Simulation summary

According to LDA, MnNbPt2 (P4/mmm) has an atomic volume of 14.3 Å³/atom.
According to PET-MAD-S 1.6 (machine-learned potential), Ta3Nb3As3Sb2P (C2) (at 4 GPa) has an atomic volume of 18.0 Å³/atom.
According to HSE06, HgS3TeZn3 (P3m1) has an atomic volume of 23.6 Å³/atom.
According to r²SCAN, CaGe2Rh2Sr (P4mm) has an atomic volume of 21.8 Å³/atom.
At the r²SCAN level, InN4Sc3 (Cmmm) shows an atomic volume of 11.7 Å³/atom.
According to HSE06, CN3NbW3 (Amm2) has an atomic volume of 10.2 Å³/atom.
At the r²SCAN level, Ir2AuZn3 (Cmmm) shows an atomic volume of 14.1 Å³/atom.
According to MACE-MPA-0 (machine-learned potential), Co2Gd2Mn (Immm) (remark: not the ground state) has an atomic volume of 18.6 Å³/atom.
According to SG4, AgAs3GeSi (P1) has an atomic volume of 22.7 Å³/atom.
At the AM05 level, wurtzite magnesium telluride shows an atomic volume of 33.8 Å³/atom. In experiments on MgTe (P63mc), the volume is 33.00 Å³/atom (diffraction).
According to AFQMC, cubic magnesium metasilicate perovskite has an atomic volume of 8.6 Å³/atom. As measured, MgSiO3 (Pbca) has a volume of 10.39 Å³/atom (diffraction).
At the HSE06 level, Mg4NbO5 (I4/m) shows an atomic volume of 9.8 Å³/atom.
At the PBEsol level, BaBi (P-62m) shows an atomic volume of 43.9 Å³/atom.
According to PBEsol, CaN2SrZn (I4mm) has an atomic volume of 17.3 Å³/atom.
According to PBEsol, CaCl6GeNa2 (R3) (at 0.5 GPa) has an atomic volume of 24.9 Å³/atom.
According to r²SCAN, 2H-CuAlO2 (P63/mmc) (-2.4% biaxial strain in the (11-20) plane) has an atomic volume of 9.6 Å³/atom. When unstrained CuAlO2 (P63/mmc) is measured, the volume is 9.99 Å³/atom (diffraction).
At the BLYP level, HgPb2Se6Sn3 (C2/m) shows an atomic volume of 33.3 Å³/atom.
According to PBEsol, In4LuS8Sc (C2/m) (-1% biaxial strain in the (010) plane) has an atomic volume of 23.2 Å³/atom.
At the PET-OMAD-S+D3(BJ) (machine-learned potential) level, LiO2RbZn (I-4m2) shows an atomic volume of 13.2 Å³/atom.
According to optB86b-vdW, AlNb3SnW3 (R3) has an atomic volume of 17.0 Å³/atom.
According to PET-OMat-S+D3(BJ) (machine-learned potential), As4Ga4InP (R3m) (at 2 GPa) has an atomic volume of 22.8 Å³/atom.
According to r2SCAN+D3(BJ), SiAsS (P-1) has an atomic volume of 23.1 Å³/atom.
According to PET-OMat-S (machine-learned potential), In3SbTe2 (Immm) (at 0.5 GPa) has an atomic volume of 30.0 Å³/atom.
At the mBEEF level, As2Cr3O2Sr2 (I-4m2) (at 4 GPa) shows an atomic volume of 16.3 Å³/atom.